PET-OMat-S (machine-learned potential) gives Ru in Pm-3n a volume of 14.2 Å³/atom. In the lab, Ru (P63/mmc) shows a volume of 13.57 Å³/atom (diffraction).